First-principles data

crystal	space group	system	functional	remark	volume [Å³ per atom]	measured
CrC	P63/mmc	-	DFT-r2SCAN	-	8	-
AsBaCoPRh	C222, no. 21	superlattice with 1/1 periodicity	PET-OMat-S (machine-learned potential)	-	20	-
inverse Heusler CoGeMn2	-	-	DFT-r2SCAN	doubtful: the run may have ended in a false, metastable or unconverged electronic or spin state	13	-
GaN2Ti4Zn	P-6m2, no. 187	superlattice with 1/1 periodicity	DFT-PBEsol	-	13	-
CCa6Mg2N	P4/mmm, no. 123	superlattice with 2/2 periodicity	DFT-r2SCAN	-	26	-
Cd3Hg3S4Se2	P1, no. 1	superlattice with 1/1 periodicity	DFT-PBEsol	doubtful: two programs disagree under PBEsol	26	-
SnAu	P6/mmm	4 + 4 superlattice	DFT-PBEsol	-	22	SnAu (P63/mmc): volume = 22.35 Å³/atom (diffraction)
Ag3InSb	Pmmn, no. 59	-	PET-OMAD-S (machine-learned potential)	-	20	-
CoIrMo2Rh2Ta2	Pmmm, no. 47	superlattice with 1/1 periodicity	PET-OMat-S (machine-learned potential)	-	15	-
AlGaSe3	Pmm2	2 + 2 superlattice	PET-MAD-S 1.6 (machine-learned potential)	-	25	-
ZrNi2SiGe	I4mm	3 + 3 superlattice	SevenNet-l3i5 (machine-learned potential)	-	14	-
CuGa2InLa	Imm2, no. 44	-	PET-MAD-S 1.6 (machine-learned potential)	-	21	-
Ru3Ta2Ti2W	P4mm, no. 99	superlattice with 2/2 periodicity	DFT-PBEsol	-	15	-
FeMoTi6	Pm-3, no. 200	-	DFT-HSE06	-	15	-
Ce2Co2GeH2Si	P4mm, no. 99	superlattice with 1/1 periodicity	MACE-MPA-0 (machine-learned potential)	-	14	-
Ba2TaNbO6	Pmma	2 + 2 superlattice	BEEF-vdW	-	14	-